DFT results

Calculations on orthorhombic Al₂Mn₂Bi₂O₉ (space group Pbam) with r2SCAN yield a net moment of 0.00 μB/atom. With PBE, we obtain for tetragonal GeCO₄ (space group P4/nbm) an energy of formation of -0.62 eV/atom. With WC, we obtain for tetragonal Ti₂LaRbO₆ (space group P4/mmm) a volume of 12.0 Å³/atom. Calculations on moschelite (HgI) (space group I4/mmm) (at 2 GPa) with rev-vdW-DF2 yield a volume of 32.7 Å³/atom. Experiment gives HgI (I4/mmm) at ambient pressure a volume of 35.39 Å³/atom (diffraction). With HSE06@PBE, we obtain for cubic Hf₃GeO₈ (space group P4̄3m) (-1% biaxial strain in the (111) plane) a calculated band gap of 6.25 eV. With WC, we obtain for tetragonal CdPbCs₂Cl₆ (space group P4/mmm) (+1% biaxial strain in the (001) plane, other dimensions held) a hole mass (harmonic mean over directions) of 0.256 m_e. Calculations on Pb5Se3Te2 (space group C2/m) (-1.6% biaxial strain in the (0001) plane) with PBEsol yield an energy relative to the unstrained cell of 3.374 meV/atom and a mean in-plane stress, positive in tension of -1.126 GPa. Calculations on tetragonal ZrPbO₂Se (space group P4/mmm) (at 5 GPa) with PBE yield a calculated smallest direct gap of 1.020 eV. With PET-OMat-S (machine-learned potential), we obtain for cubic AlCuPt (space group F4̄3m) a volume of 16.8 Å³/atom. With PBE, we obtain for tetragonal TaTiO₄ (space group I4̄m2) a density of states within about 0.2 eV of the Fermi level of 0.688 states/eV per atom, a spin polarisation near the Fermi level of 89.00 % and a largest spin moment on one atom of 0.520 μB. Calculations on monoclinic ZnGeN₂ (space group P2₁/c) (-1% uniaxial strain along [100]) with PBEsol yield a calculated band gap of 1.47 eV. In experiments on unstrained ZnGeN2 (orthorhombic, Pna21), the band gap is 3.3 eV (direct). Calculations on NiTa2 (space group Fm-3m) with PBEsol yield a lattice constant a of 5.886 Å, a density of 13.70 g/cm³, a mean distance to the nearest neighbour of 2.549 Å, a shortest distance from Ta to its first shell of neighbours of 2.549 Å and a longest distance from Ta to its first shell of neighbours of 2.549 Å. Calculations on monoclinic Mn₂CaO₄ (space group C2/c) with PBE yield a lattice constant a of 8.203 Å, a lattice constant b of 9.776 Å, a lattice constant c of 5.805 Å, a density of 4.313 g/cm³, a mean distance to the nearest neighbour of 1.969 Å and a β of the conventional cell of 134.9 °. Measurements on Mn2CaO4 (marokite, Pbcm) find a density of 4.63 g/cm³ (single crystal, X-ray density). With PBEsol, we obtain for TiRuCN (space group R3m) an energy of formation of -0.49 eV/atom. Calculations on rock-salt SrSe with r2SCAN (remark: without LO-TO splitting) yield a top optical phonon of 136 cm-1. When it is measured, the zone-centre TO phonon is 141 cm⁻¹. With PET-MAD-S 1.6+D3(BJ) (machine-learned potential), we obtain for wurtzite AlSb (space group P63mc) (-0.75% biaxial strain in the (10-10) plane) an energy relative to the unstrained cell of 1.017 meV/atom and a mean in-plane stress, positive in tension of -0.776 GPa. Calculations on trigonal Zn₃Cd₃SSe₅ (space group P3m1) with WC yield a volume of 24.5 Å³/atom. Calculations on 2H-GaSb (-1.2% uniaxial strain along [11-20]) with PBE+D3 yield an energy relative to the unstrained cell of 1.021 meV/atom and a uniaxial stress, positive in tension of -0.956 GPa. With PBE+D4, we obtain for tetragonal ZnHgTe₂ (space group P4̄m2) (-0.75% uniaxial strain along [110]) an energy relative to the unstrained cell of 0.161 meV/atom and a uniaxial stress, positive in tension of -0.200 GPa. Calculations on cubic Al₄SbAs₃ (space group P4̄3m) (+2.25% biaxial strain in the (001) plane, other dimensions held) with PBE0 yield a calculated band gap of 2.02 eV. With SevenNet-0 (machine-learned potential), we obtain for MnTi2SnO6 (space group R3) (remark: without LO-TO splitting) a top optical phonon of 640 cm-1. Calculations on tetragonal SnHfSr₂O₆ (space group I4/m) (-3% uniaxial strain along [110]) with r2SCAN (remark: doubtful) yield a mean electron mass of 0.40 m_e. With mBJ, we obtain for rhombohedral Cd₅S₃Se₂ (space group R3m) (at 4 GPa) a hole mass (harmonic mean over directions) of 0.491 m_e. With PET-MAD-S 1.6 (machine-learned potential), we obtain for orthorhombic MoTi₃Si₃Ge (space group Pmm2) (-1.2% biaxial strain in the (001) plane) a volume of 14.6 Å³/atom.